{"formula": "InNZr2", "sg": "R3m", "xc": "SG4", "computed band gap [eV]": 0.0}
{"formula": "AlNbO4", "sg": "P21212", "case": "-0.5% biaxial strain in the (100) plane", "xc": "HSE06", "computed smallest direct gap [eV]": 4.117}
{"formula": "BaCu4As2", "sg": "R-3m", "case": "+1.6% biaxial strain in the (0001) plane", "xc": "r2SCAN-L", "density of states within about 0.2 eV of the Fermi level [states/eV per atom]": 0.198}
{"formula": "Hf2N4VZr", "sg": "Pmmm", "xc": "r2SCAN+rVV10", "density of states within about 0.2 eV of the Fermi level [states/eV per atom]": 0.270, "spin polarisation near the Fermi level [%]": -4.56, "largest spin moment on one atom [μB]": 2.084}
{"formula": "CrH6LiTl2", "sg": "P-3m1", "xc": "mTASK", "mean electron effective mass [electron masses]": 0.79}
{"formula": "PAt3", "sg": "R-3", "case": "+0.75% biaxial strain in the (0001) plane", "xc": "rev-vdW-DF2", "hole mass (harmonic mean over directions) [m_e]": 0.703}
{"formula": "Au5Sn", "sg": "R32", "case": "-1.5% biaxial strain in the (11-20) plane", "xc": "r2SCAN", "volume [Å³ per atom]": 18, "measured": "unstrained Au5Sn (R32): volume 17.88 Å³/atom (diffraction)"}
{"formula": "Cs2PtF6 (cesium hexafluoroplatinate(IV))", "sg": "P-3m1", "xc": "PBEsol", "volume [Å³ per atom]": 18}
{"formula": "CoLaZn3", "sg": "Pm-3m", "case": "under 15 GPa", "xc": "LDA", "density of states within about 0.2 eV of the Fermi level [states/eV per atom]": 0.747}
{"formula": "Rb2MgMnF6", "sg": "P4/mmm", "case": "+0.5% biaxial strain in the (001) plane", "xc": "HSE06", "remark": "not the ground state", "largest spin moment on one atom [μB]": 4.652, "energy relative to the unstrained cell [meV/atom]": 0.155, "mean in-plane stress, positive in tension [GPa]": 0.643}
{"formula": "Al2B2Ru3", "sg": "Cmmm", "xc": "r2SCAN", "lattice constant a [Å]": 3.025, "lattice constant b [Å]": 17.65, "lattice constant c [Å]": 2.917, "density [g/cm³]": 8.080, "mean distance to the nearest neighbour [Å]": 2.242}
{"formula": "La2NbO8Ta", "sg": "C2", "case": "-1.5% equibiaxial strain in (100)", "xc": "vdW-DF-C09", "computed band gap [eV]": 3.6}
{"formula": "Hf3VNi4", "sg": "P4/mmm", "xc": "PBEsol", "density [g/cm³]": 11.73, "mean distance to the nearest neighbour [Å]": 2.642, "lattice constant a [Å]": 3.119, "lattice constant c [Å]": 11.94, "mean distance from the Ni site to its first shell of neighbours [Å]": 2.659}
{"formula": "Cu2F6Sr", "sg": "C2/m", "xc": "BEEF-vdW", "remark": "doubtful: it includes the strain energy of another functional's geometry", "formation energy [eV per atom]": -2.4}
{"formula": "HgSe2", "sg": "Fm-3m", "xc": "rSCAN", "density of states within about 0.2 eV of the Fermi level [states/eV per atom]": 0.819, "mean Fermi velocity [10⁵ m/s]": 6.329}
{"formula": "B4Fe3Mo", "sg": "Cm", "xc": "r2SCAN", "density [g/cm³]": 7.151, "mean distance to the nearest neighbour [Å]": 1.991, "lattice constant a [Å]": 8.452, "lattice constant b [Å]": 5.962, "lattice constant c [Å]": 7.054, "β of the conventional cell [°]": 126.7}
{"formula": "C2H12Ga2N2", "sg": "P21/c", "case": "under 2 GPa", "xc": "r2SCAN+D3(BJ)", "volume [Å³ per atom]": 8}
{"formula": "NdBiO2Te", "sg": "P21/m", "xc": "MACE-MPA-0 (machine-learned potential)", "lowest optical phonon at the zone centre (negative if imaginary) [cm⁻¹]": 55.54}
{"formula": "C5Si2Ta2Ti", "sg": "P3m1", "case": "ordered P3m1 structure with 30% unlike-atom pairs", "xc": "PET-OMAD-S (machine-learned potential)", "elastic constant C44 [GPa]": 49.34, "highest zone-centre vibration of the computed cell [cm⁻¹]": 780.2, "energy relative to the P3m1 order with 20% unlike pairs [meV/atom]": 30.41, "Poisson's ratio (Hill average)": 0.326, "longitudinal speed of sound in a polycrystal [km/s]": 6.489, "transverse speed of sound in a polycrystal [km/s]": 3.301}
{"formula": "C7Si2Ti2W3", "sg": "R3m", "xc": "PET-OMat-S (machine-learned potential)", "remark": "without LO-TO splitting", "highest zone-center phonon frequency [cm⁻¹]": 751}
{"formula": "Hg5MgSeTe5", "sg": "P3m1", "case": "uniaxially strained by -0.75% along [1-100]", "xc": "PBEsol", "remark": "doubtful: the k-mesh, or the interpolation on it, may be too coarse", "reflectance at 589 nm [%]": 37.65, "refractive index at 589 nm": 3.228, "extinction coefficient at 589 nm": 1.683}
{"formula": "Y2Ag5Si2", "sg": "P4/mmm", "xc": "vdW-DF3-opt1", "computed band gap [eV]": 0.0}
{"formula": "FePSe", "sg": "P21/c", "case": "-0.75% uniaxial strain along [001]", "xc": "r2SCAN", "remark": "doubtful: the gap is so narrow that the bands may be inverted", "mean electron effective mass [electron masses]": 1.71}
{"formula": "Na2H2Te", "sg": "C2/c", "xc": "GW (G0W0 from r2SCAN)", "computed band gap [eV]": 4.7}
{"formula": "BGa2InSb4", "sg": "R3m", "case": "under 1 GPa", "xc": "PBEsol", "volume [Å³ per atom]": 27}
{"formula": "TaPd7", "sg": "C2/m", "xc": "SevenNet-l3i5 (machine-learned potential)", "bulk modulus [GPa]": 183}
{"formula": "CrNV2Zn", "sg": "P4/mmm", "xc": "LDA", "density of states within about 0.2 eV of the Fermi level [states/eV per atom]": 1.222}
{"formula": "MgS3TeZn3", "sg": "P3m1", "xc": "r2SCAN", "lattice constant a [Å]": 3.993, "lattice constant c [Å]": 26.07, "density [g/cm³]": 4.099, "mean distance to the nearest neighbour [Å]": 2.383, "shortest distance from S to its first shell of neighbours [Å]": 2.320, "longest distance from S to its first shell of neighbours [Å]": 2.457}
{"formula": "Al2PtRh", "sg": "P4/mmm", "xc": "PBEsol", "volume [Å³ per atom]": 14}
{"formula": "Ag2LaSSbTe3", "sg": "Pm", "xc": "PET-OMat-S+D3(BJ) (machine-learned potential)", "remark": "without LO-TO splitting", "highest zone-center phonon frequency [cm⁻¹]": 227}
{"formula": "C18H8B2N4O4", "sg": "P-1", "xc": "optB86b-vdW", "remark": "doubtful", "mean electron effective mass [electron masses]": 2.54}
{"formula": "Cu6InSn", "sg": "P-6m2", "case": "+1.5% biaxial strain in the (0001) plane", "xc": "PBEsol", "volume [Å³ per atom]": 14}